With MACE-MPA-0 (machine-learned potential), we obtain for Pd4 Ti1 [I4/m] an average volume per atom of 15 Å³ per atom.
With DFT-r2SCAN, we obtain for C2 Nb1 Ta1 V2 [P3m1] an average volume per atom of 12 Å³ per atom.
Calculations on P4 Re1 Ta1 W2 [P6̄m2] with r2SCAN+SOC yield a calculated bandgap of 0.0 eV.
With SOGGA11, we obtain for Bi2 O2 S1 [P3̄m1] (ε_biax = -2% in the (0001) plane) a minimum optical phonon frequency ω_min at the Γ point (imaginary modes negative) of 73.21 cm⁻¹.
Calculations on Hf1 Ir2 Sc1 [I4/mmm] with DFT-PBEsol yield a Debye temperature from elastic constants of 292.4 K.
With DFT-HSE06, we obtain for GaBP2 [P3m1] (+1.5% biaxial strain in the (0001) plane) a unit cell dimension a of 3.558 Å, a c-axis lattice parameter of 11.81 Å, a density of 3.657 g/cc, a nearest-neighbor distance averaged over all atoms of 2.110 Å, a shortest P–neighbor distance in the first coordination shell of 1.977 Å and a maximum first-shell bond length around phosphorus of 2.356 Å.
With DFT-PBEsol, we obtain for Ge1 Pb2 Te3 [P3̄m1] (4 GPa) (remark: without LO-TO splitting) a highest-frequency Γ mode without LO–TO splitting of 155 cm⁻¹.
In the lab, unstrained Sn (Fd-3m) shows a volume of 34.19 Å³/atom (diffraction). Calculations on alpha-Sn (ε_biax = +2.4% in the (001) plane) with MACE-MPA-0 (machine-learned potential) yield an average volume per atom of 36 Å³ per atom.
With DFT-r2SCAN, we obtain for Ca1 P4 Ru4 Sr3 [I4mm] a density of 4.837 g/cc, a nearest-neighbor distance averaged over all atoms of 2.612 Å, a unit cell dimension a of 5.674 Å, a c-axis lattice parameter of 17.73 Å, an average bond length from Sr to its 8 closest atoms of 3.280 Å and an average bond length from Ca to its 8 closest atoms of 3.138 Å.
With DFT-PBEsol, we obtain for Sc5InN6 [Pmmm] an incompressibility of 207 GPa.
Calculations on Al1 Ba2 Co1 [R3m] with DFT-PBEsol yield a minimum optical phonon frequency ω_min at the Γ point (imaginary modes negative) of 39.21 cm⁻¹.
With r2SCAN+rVV10, we obtain for CaPb2Cl6 [C2/m] a heat of formation of -1.9 eV/atom.
Calculations on Br2 Cl1 Si1 [C2/m] (0.5 GPa) with BEEF-vdW (remark: without LO-TO splitting) yield a highest-frequency Γ mode without LO–TO splitting of 568 cm⁻¹.
Calculations on Au2 Nb1 V1 [P4/mmm] ((110) plane strained biaxially by +1.5%, remaining dimensions unchanged) with DFT-r2SCAN (remark: without LO-TO splitting) yield a highest-frequency Γ mode without LO–TO splitting of 185 cm⁻¹.
With OFR2, we obtain for ordered Cd₀.₈Zn₀.₂Se [R3̄m] (remark: doubtful: it includes the strain energy of another functional's geometry) a heat of formation of -0.5 eV/atom.
Calculations on Ac1 H6 Rh1 [R3̄m] with PBEsol+SOC yield a heat of formation of -0.5 eV/atom.